ZrNi4Cu in F-43m by MACE-MPA-0 (machine-learned potential) → volume 12.9 Å³/atom
Sn4GeSeTe4 in R3m by SevenNet-0 (machine-learned potential) → volume 31.3 Å³/atom
LiAgGeO3 in P212121, #19 by SevenNet-0 (machine-learned potential) → volume 13.0 Å³/atom
InSBr in P3m1, #156 by PET-OMat-S+D3(BJ) (machine-learned potential) → volume 26.0 Å³/atom
Ga2AlN3 in Imm2, #44, -1% equibiaxial strain in (001) by mBEEF → volume 10.9 Å³/atom
Sn2PtS4Se2 in C2/m, #12 by PET-MAD-S 1.6+D3(BJ) (machine-learned potential) → volume 22.7 Å³/atom
Rb2AgRhH6 in P-3m1, #164 by r²SCAN → volume 16.4 Å³/atom
FrAgHgS2 in I-4m2 by PET-MAD-S 1.6+D3(BJ) (machine-learned potential) → volume 27.4 Å³/atom
BaMg3La2 in P4/mmm, #123 by HISS → volume 35.1 Å³/atom
CuInTe2 in I-42d, #122, -1% strain applied along the [100] axis by PET-OMAD-S (machine-learned potential) → volume 29.7 Å³/atom [measured: unstrained CuInTe2 (I-42d): volume = 29.33 Å³/atom (diffraction)]
La2SbSe in C2/m, #12 by r²SCAN+D3(BJ) → volume 31.5 Å³/atom
LaLu3S8 in P1, #1 by vdW-DF2 → volume 24.6 Å³/atom
PMCA Cu2ZnSnS4 by WC → volume 19.8 Å³/atom [measured: Cu2ZnSnS4 (I-4): volume = 20.02 Å³/atom (293 K, diffraction)]
In2Al2N3As in Cmm2, #35 by MACE-MPA-0 (machine-learned potential) → volume 15.6 Å³/atom
Mg3InN3 in P4/mmm, #123 by DFT-LDA → volume 12.3 Å³/atom
PbCd2Te3 in Imm2, #44 by SCAN → volume 38.6 Å³/atom
TaRh2Al in P4/mmm, #123 by GGA-PBEsol → volume 14.3 Å³/atom
BaTiV2O8 in P-3m1, #164 by r²SCAN → volume 15.6 Å³/atom
MoV2TaC4 in Pmm2, #25 by PET-OMAD-S (machine-learned potential) → volume 9.7 Å³/atom
CsBaSb in P4/nmm, #129 by GGA-PBEsol → volume 51.7 Å³/atom
NaAgTl2S2Se2 in C2, #5 by HSE → volume 28.6 Å³/atom
VMnIn in I4mm, #107 by HSE → volume 14.5 Å³/atom
HfTi2N2 in Immm, #71 by HISS → volume 12.1 Å³/atom
I4BrF3 in Imm2, #44 by rVV10 → volume 29.8 Å³/atom
Pd2AgZn in Fm-3m, #225 by r²SCAN → volume 15.1 Å³/atom
WPtAg in P4/nmm, #129, +2.4% equibiaxial strain in (001) by BLYP → volume 17.7 Å³/atom
MgZnGe2As4 in I-4, #82 by WC → volume 23.6 Å³/atom
Sr3CaCl4Br4 in Cm by SevenNet-l3i5 (machine-learned potential) → volume 33.0 Å³/atom
cubic CsCaBr3, +0.5% strain applied along the [001] axis by r²SCAN+D3(BJ) → volume 36.7 Å³/atom
TaMoRhPt in Pmmm, #47 by r²SCAN → volume 15.3 Å³/atom
AgBi2PO6 in P2/m, #10 by PBEsol+D3(BJ) → volume 13.5 Å³/atom
AuGePSe in R3m, #160 by r²SCAN → volume 22.8 Å³/atom